Computed values

formula  space group  case  theory  least direct gap by G0W0 from r2SCAN [eV]  excess of the least direct gap over the band gap by G0W0 from r2SCAN [eV]  measured
tetragonal Sr4SiSe2  I-42d  start: r²SCAN  G0W0@r²SCAN  1.69  0.00  -
triclinic Ag16B15NO32  P1  start: r²SCAN  G0W0@r²SCAN  2.96  0.00  -
InNHF  P21  start: r²SCAN  G0W0@r²SCAN  3.62  0.07  -
AlGeTe  R-3m  start: r²SCAN  G0W0@r²SCAN  1.25  0.00  -
orthorhombic HgAlPSe  Pca21  start: r²SCAN  G0W0@r²SCAN  2.30  0.00  -
orthorhombic SrTaOF5  Pmmn  start: r²SCAN  G0W0@r²SCAN  7.46  0.00  -
orthorhombic InAlO3  Pnma  start: r²SCAN  G0W0@r²SCAN  4.74  0.00  -
double perovskite Ca3WO6  -  start: r²SCAN  G0W0@r²SCAN  5.53  0.24  -
LiAlSi2As4  I-4  start: r²SCAN  G0W0@r²SCAN  2.04  0.00  -
monoclinic NaBaB5O9  P21/c  -  G0W0@r²SCAN  8.21  0.01  -
orthorhombic CaAgSF  Pccm  start: r²SCAN  G0W0@r²SCAN  3.26  0.02  -
tetragonal RbMgBi  P4/nmm  start: r²SCAN  G0W0@r²SCAN  1.27  0.05  -
calcite-type InBO3  R-3c  start: r²SCAN  G0W0@r²SCAN  6.05  0.49  -
thortveitite-type Cd2V2O7  -  -  G0W0@r²SCAN  4.61  0.26  -
BN  P63mc  start: r²SCAN  G0W0@r²SCAN  9.93  2.20  BN (hexagonal (h-BN), P63/mmc): smallest direct gap 6.4 eV (film, 300 K, photocurrent spectroscopy)
monoclinic Zn2(CO3)(OH)2  P21/c  start: r²SCAN  G0W0@r²SCAN  6.56  0.02  -
monoclinic SnGeI4  P2/m  start: r²SCAN  G0W0@r²SCAN  3.07  0.17  -
rhombohedral BSe  R-3m  start: r²SCAN  G0W0@r²SCAN  4.33  1.29  -
orthorhombic Na3AlTe3  Cmce  start: r²SCAN  G0W0@r²SCAN  4.05  0.00  -
hexagonal GaAlSeS  P63mc  start: r²SCAN  G0W0@r²SCAN  3.45  0.74  -
orthorhombic AlNbCl8  Cmcm  start: r²SCAN  G0W0@r²SCAN  4.78  0.02  -
BaThS3  Pnma  start: r²SCAN  G0W0@r²SCAN  2.78  0.00  -
triclinic ZnGa2TeS3  P1  start: r²SCAN  G0W0@r²SCAN  3.02  0.00  -
triclinic H3P7O9  P1  -  G0W0@r²SCAN  6.84  0.12  -